First-principles data

AlGaP2 (space group P-4m2) / PBE / G_H: 49.11 GPa / polycrystalline Young's modulus (Hill): 122.2 GPa / second-order elastic constant C11: 154.2 GPa / second-order elastic constant C12: 28.34 GPa / second-order elastic constant C13: 56.81 GPa
magnesium metasilicate (space group C2/m), uniaxially strained by +2.25% along [010], zero transverse strain / PBE / orientationally averaged effective hole mass (harmonic average): 2.673 m_e / energy difference ΔE with respect to the unstrained lattice: 5.433 meV atom⁻¹ / longitudinal stress in uniaxial tension (+) or compression (−): 7.293 GPa
lithium sulfide (space group Pn-3m) / PBE (remark: doubtful: it includes the strain energy of another functional's geometry) / formation energy per atom: -1.02 eV atom⁻¹; vs measured: Li2S (Fm-3m): formation enthalpy = -446 kJ/mol (298 K)
SnGe7 (space group P-43m) / PBE / frequency of the lowest Γ-point optical mode (negative values denote imaginary frequencies): 62.32 1/cm
W2GaCuO8 (space group C2/c), (100) in-plane biaxial strain of -1% / PBEsol / average volume per atom: 10.6 A^3/atom
VSeTe (space group P-6m2), with the lattice vectors of MoSeTe / PBEsol / D(E) averaged from about 0.2 eV below to about 0.2 eV above E_F: 0.605 states/eV per atom / electron spin polarization in an energy window around E_F: -28.82 % / maximum local spin moment: 1.049 Bohr magnetons
SrHgPBr (space group Pmm2), +2% uniaxial strain along [001], other dimensions held / PET-OMAD-S+D3(BJ) (machine-learned potential) (remark: without LO-TO splitting) / highest phonon wavenumber at q = 0 (without LO–TO splitting): 345 1/cm
Sn3WO8 (space group Pmmm) / PET-OMAD-S (machine-learned potential) / average volume per atom: 12.1 A^3/atom
wurtzite AlN (space group P63mc), +0.8% biaxial strain in the (10-10) plane / PET-MAD-S 1.6+D3(BJ) (machine-learned potential) / average volume per atom: 10.4 A^3/atom; vs measured: unstrained AlN (P63mc): volume = 10.43 Å³/atom (diffraction)
ZrTiS2Se2 (space group P3m1) / LAK (remark: doubtful: the gap is so narrow that the bands may be inverted) / orientationally averaged effective hole mass (harmonic average): 0.273 m_e
MnNaK2F6 (space group I4/mmm) / PBE+U / formation energy per atom: -3.01 eV atom⁻¹
Cu5W (space group P6322) / LDA / calculated band gap: 0.00 eV
Al3PAs2 (space group P3m1), -0.5% biaxial strain in the (0001) plane / PET-MAD-S 1.6 (machine-learned potential) / energy difference ΔE with respect to the unstrained lattice: 0.563 meV atom⁻¹ / mean in-plane stress σ_∥ (positive = tensile): -0.823 GPa
BiCuSeO (space group P4/nmm) / optB88-vdW (remark: doubtful) / orientationally averaged effective hole mass (harmonic average): 0.600 m_e; vs measured: hole mass = 0.8 m_e (polycrystal, 298 K, density-of-states, undoped, single parabolic band analysis with acoustic phonon scattering, Seebeck and carrier concentration)
rock-salt strontium telluride (space group Fm-3m), under biaxial strain of +1.6% in the (001) plane, other dimensions fixed / MACE-MPA-0 (machine-learned potential) (remark: without LO-TO splitting) / highest phonon wavenumber at q = 0 (without LO–TO splitting): 110 1/cm
Hg4SSe2Te (space group P3m1) / PET-MAD-S 1.6 (machine-learned potential) / incompressibility: 45 GPa